r2SCAN+rVV10 run on MgAuGa (P-62m, #189) finished: net magnetic moment = 0.00 μB/atom
G0W0 from r2SCAN (with r2SCAN's spin-orbit coupling added) run on Hg2GeTe4 (Pc, #7) finished: calculated least direct gap by G0W0 with spin-orbit coupling = 0.68 eV, calculated excess of the least direct gap over the band gap by G0W0 with spin-orbit coupling = 0.00 eV
r2SCAN+U run on Rh2WO6 (P312, #149) finished: density = 8.46 g/cm³, energy above competing phases = 24 meV/atom
r2SCAN+rVV10 run on Cu3TaTe4 (P-43m, #215) finished: density = 7.13 g/cm³, energy above competing phases = -70 meV/atom, cohesive energy = 4.14 eV/atom
r2SCAN run on TiNb4O5 (P4/mmm, #123) finished: energy above competing phases = 13 meV/atom, states at Fermi level = 0.28 per eV per atom
r2SCAN run on Zn8(NH2)8ClF7 (P1, #1) finished: largest coupling of a longitudinal thickness vibration = 28.1 %, largest longitudinal piezoelectric strain coefficient = 34.3 pC/N, largest longitudinal piezoelectric stress coefficient = 0.56 C/m², largest transverse coefficient e31,f of a clamped film = 0.22 C/m², largest longitudinal piezoelectric voltage coefficient = 612.2 mV m/N, largest harvesting figure e31,f²/ε = 0.9 GPa
r2SCAN+U run on Rh11VO18 (P-3, #147) finished: volume = 10.5 Å³/atom
anisotropic Eliashberg theory in r2SCAN run on Zr5O2 (C2/c, #15) finished: superconducting temperature by anisotropic Eliashberg theory in r2SCAN = 0.0 K
HSE06 run on Zn2TiSnN4 (Pmn21) finished: calculated least direct gap = 3.22 eV
r2SCAN, for the best-conducting or the mean polarisation run on ZrSiSe (P4/nmm) (remark: above a zero of ε1 at 1.05 eV that is too damped to count) finished: energy of the lowest plasmon for the best-conducting or the mean polarisation = 19.69 eV
perturbation theory (r2SCAN) run on Ba2CeThAs4 (Imma), temperature: 600, bands: hse06, carriers: holes, doping: 19 finished: electronic permittivity, as AMSET was given it = 13.5
r2SCAN run on Li2Cd3GeTe4S2(101) slab (P1, #1) finished: surface energy = 0.30 J/m2
r2SCAN+rVV10 run on LiW3Te3 (P63/m) finished: plasma frequency along a = 0.26 eV, plasma frequency along b = 0.26 eV, plasma frequency along c = 3.05 eV, highest plasma frequency = 3.05 eV, ratio of the highest to the middle plasma frequency = 10.2
r2SCAN run on Li2BC5 (Cmcm, #63) finished: density = 2.28 g/cm³, energy above competing phases = 36 meV/atom, cohesive energy = 6.08 eV/atom, states at Fermi level = 0.12 per eV per atom
r2SCAN, from the optical spectrum run on Pd2Cu5Be5 (P4/mmm, #123) finished: plasma energy of the free electrons = 7.43 eV
Boltzmann equation in r2SCAN+U run on Co3Mn7O11 (P21), temperature: 300 finished: mean width of the phonons, as a share of their frequency, at 300 K by the Boltzmann equation in r2SCAN+U = 2.70 %, share of the lattice thermal conductivity that is tunnelling between modes at 300 K by the Boltzmann equation in r2SCAN+U = 25.71 %
r2SCAN+U run on MgVO2 (P4mm, #99) finished: formation energy = -2.58 eV/atom
r2SCAN+U run on NiV2O6 (P-1) finished: shear modulus = 61 GPa, Young's modulus = 154 GPa
r2SCAN run on ScTi2Ru3(101) slab (P4/mmm, #123) finished: work function = 3.66 eV
r2SCAN+rVV10 run on KGeNbO5 (Pnma), (001) surface finished: surface energy = 0.41 J/m2
HSE06 run on Sr2Y3N3H4 (I4/mmm, #139) finished: calculated band gap = 1.39 eV
r2SCAN run on ScAg4 (I4/m) finished: density = 8.91 g/cm³, energy above competing phases = -12 meV/atom, cohesive energy = 3.29 eV/atom, states at Fermi level = 0.36 per eV per atom
r2SCAN run on VS2 (I4/m, #87) finished: calculated band gap = 0.00 eV
r2SCAN run on HfGe2N4 (P-3m1, #164) finished: bulk modulus = 100 GPa
r2SCAN run on AgSn3 (Pmmm, #47) finished: formation energy = 0.15 eV/atom
r2SCANh run on behierite (TaBO4) finished: calculated least direct gap = 5.02 eV, calculated band gap with spin-orbit coupling = 4.98 eV, density = 8.06 g/cm³, energy above competing phases = -75 meV/atom; vs experiment: density 7.86 g/cm³ (behierite)
r2SCAN run on TiV2C3 (P-3m1, #164) finished: formation energy = -0.69 eV/atom
r2SCAN run on Cs2TlSc(BO3)2(101) slab (P2_1, #4) (remark: perhaps lowered by a distortion) finished: surface energy = 0.17 J/m2
HSE06 run on TlAl2As3 (Cc) finished: calculated least direct gap = 1.37 eV
r2SCAN run on ScOF (R-3m, #166) finished: shear modulus = 69 GPa, Young's modulus = 183 GPa
DD-r2SCANH run on Be2SiO4 (I-42m) finished: calculated band gap = 10.41 eV; vs experiment: Be2SiO4 (R-3): band gap 8.5 eV (single crystal, 300 K, estimate from VUV reflection and luminescence excitation spectra)
AMSET without the carriers' screening of phonons (r2SCAN's bands fitted to HSE06's, with spin-orbit coupling) run on KGeSb (P6_3mc, #186), temperature: 300, bands: hse06, carriers: electrons, doping: 19 finished: mobility of electrons at 300 K by AMSET = 340 cm²/(V s), mobility of electrons at 300 K by AMSET along the second-best axis = 428 cm²/(V s), share of polar phonons in the pure crystal's scattering of electrons at 300 K = 87 %, rate at which polar phonons scatter electrons in the pure crystal at 300 K = 19.9 per ps, mobility with 10¹⁹ electrons per cm³ at 300 K by AMSET = 212 cm²/(V s), conductivity with 10¹⁹ electrons per cm³ at 300 K by AMSET = 339 S/cm